Computed values

hafnium zirconium niobium oxide (HfZrNb2O8) (Pmm2), +1% (001) biaxial strain, out-of-plane dimension fixed; DFT (PBEsol); ΔE vs. the undeformed cell 3.854 meV atom⁻¹; mean in-plane stress σ∥ (positive = tensile) 6.130 GPa
strontium palladium oxide (Sr2PdO3) (Immm), ε_[001] = +2%, uniaxial; r2SCAN meta-GGA (remark: without LO-TO splitting); highest phonon wavenumber at q = 0 (without LO–TO splitting) 638 cm⁻¹
ordered Hf0.5Zr0.5O2 (Pmmn), under 8 GPa pressure; GLLB-SC; calculated energy band gap 7.3 eV
ordered Ge0.5Si0.5O2 (Cmmm), with the lattice vectors of HfSiO4; AM05; calculated energy band gap 0.7 eV
sodium lithium copper selenide (NaLiCu2Se2) (Immm), ε_biax = +2% in the (001) plane; DFT (PBEsol); calculated minimum direct band gap 0.859 eV
L12 AgPt3 (Pm-3m), ε_[001] = -1.5%, uniaxial; EAM (force field); cell volume per atom 15 Å³/atom; vs expt.: unstrained AgPt3 (Pm-3m): volume = 14.83 Å³/atom (diffraction)
sodium gold sulfide (NaAuS2) (Fdd2), with the lattice vectors of NaBiS2; DFT (PBEsol); ⟨dNN⟩ 2.484 Å; Au-site bond length averaged over the 6 nearest neighbours 2.695 Å
Sc2In2As3N (I4/mmm); MACE-MPA-0 (machine-learned potential); cell volume per atom 20 Å³/atom
SnSi2O6 (C2), ε_[100] = -1.5%, uniaxial; rigid-ion Morse (force field) (remark: doubtful: it relaxed to a cell whose proportions differ from the given one's by over 8%); cell volume per atom 15 Å³/atom
tungsten molybdenum nitride (W2MoN3) (Immm), with the lattice vectors of Hf2MoN3; r2SCAN meta-GGA; near-Fermi-level density of states (DOS, window half-width ≈ 0.2 eV) 0.842 states/eV per atom
cubic SrRuO3; vdW-DF-C09; cell volume per atom 12 Å³/atom; vs expt.: SrRuO3 (Pnma): volume = 12.08 Å³/atom (diffraction)
TlI-type AgCl (Cmcm); DFT (PBE); enthalpy of formation -0.4 eV per atom; vs expt.: AgCl (Fm-3m): formation enthalpy = -127 kJ/mol (298.15 K)
cesium manganese telluride (Cs2MnTe2) (Ibam), ε_[010] = -3%, uniaxial; r2SCAN meta-GGA; calculated energy band gap 1.9 eV
Ge2Sb2O5 (P-3m1); DFT-LDA; cell volume per atom 14 Å³/atom
titanium nickel silicide (TiNiSi2) (P4/mmm), ε_biax = -0.75% in the (010) plane; SevenNet-l3i5 (machine-learned potential); cell volume per atom 13 Å³/atom
TiSTe (P6_3mc), with the lattice vectors of MoSTe; DFT-LDA; near-Fermi-level density of states (DOS, window half-width ≈ 0.2 eV) 1.076 states/eV per atom
olivine-type LiCoPO4; r2SCAN meta-GGA; maximum atom-resolved spin moment 2.710 Bohr magnetons; vs expt.: ordered moment = 3.35 μB (olivine, for Co)
In2GaAsSb2 (P3m1); PET-OMat-S (machine-learned potential); bulk elastic modulus 41 GPa
ordered MoS0.5Se1.5 (P3m1); PBE+D3(BJ); cell parameter a 3.244 Å; unit cell dimension c 25.11 Å; D_calc 6.687 g cm⁻³; ⟨dNN⟩ 2.486 Å
chromium zirconium niobium nitride (CrZr4NbN6) (P-3m1), with the lattice vectors of CrTi4NbN6; DFT-LDA; magnetic moment per atom 0.1 μB per atom
CuScBr4 (C2/m); PBE+D3(BJ) (remark: doubtful); CBM effective mass 1.15 m_e
aluminum tantalum oxide (AlTaO4) (C2/m); DFT (PBEsol); static dielectric constant 11
Al2GaBNSb3 (Amm2); DFT (PBEsol); near-Fermi-level density of states (DOS, window half-width ≈ 0.2 eV) 0.213 states/eV per atom
cadmium zinc oxide (CdZn2O3) (P3m1); PET-OMAD-S (machine-learned potential); cell volume per atom 13 Å³/atom